Benchmark for orthorhombic EuF3

### Volume
| source | value | notes |
|---|---|---|
| r²SCAN+D4 | 12.65 Å³/atom | calculated |
| PBE | 13.21 Å³/atom | calculated |
| PBE0 | 12.83 Å³/atom | calculated |
| PET-OMATPES (a learned potential that was trained on r²SCAN), at its own relaxed structure and not DFT's | 12.72 Å³/atom | calculated |
| B3LYP | 13.17 Å³/atom | calculated |
| revPBE+D3 | 13.21 Å³/atom | calculated |
| HSE06 | 12.84 Å³/atom | calculated |
| LDA | 12.02 Å³/atom | calculated |
| rev-vdW-DF2 | 12.86 Å³/atom | calculated |
| r²SCANh | 12.66 Å³/atom | calculated |
| PBEsol | 12.55 Å³/atom | calculated |
| BLYP | 14.44 Å³/atom | calculated |
| vdW-DF2 | 13.73 Å³/atom | calculated |
| r²SCAN | 12.72 Å³/atom | calculated |
| experiment | 12.74 Å³/atom | diffraction |

### Debye temperature
| source | value | notes |
|---|---|---|
| r²SCAN | 397 K | calculated |
| experiment | 283 K | from temperature dependence of Mössbauer spectral area, 10 to 295 K, 151Eu Mössbauer spectroscopy |

### Formation energy
| source | value | notes |
|---|---|---|
| LDA | -3.947 eV/atom | calculated |
| PBE0 | -3.886 eV/atom | calculated |
| revPBE+D3 | -3.577 eV/atom | calculated |
| vdW-DF3-opt2 | -3.817 eV/atom | calculated |
| rev-vdW-DF2 | -3.779 eV/atom | calculated |
| PBEsol | -3.677 eV/atom | calculated |
| PBE | -3.614 eV/atom | calculated |
| optB88-vdW | -3.875 eV/atom | calculated |
| r²SCAN0 | -4.161 eV/atom | calculated |
| BEEF-vdW, with its ensemble's spread | -3.654 eV/atom | calculated |
| PET-OMat (a learned potential that was trained on PBE), at its own relaxed structure and not DFT's | -3.54 eV/atom | calculated |
| HSE06 | -3.865 eV/atom | calculated |
| r²SCAN+D3 | -4.029 eV/atom | calculated |
| r²SCAN | -3.992 eV/atom | calculated |
| experiment | -1571 kJ/mol, or -4.071 eV/atom | formation enthalpy, 298 K |
| experiment | -1584 kJ/mol, or -4.104 eV/atom | formation enthalpy |
| experiment | -1619.2 kJ/mol, or -4.1955 eV/atom | formation enthalpy, orthorhombic, 298 K |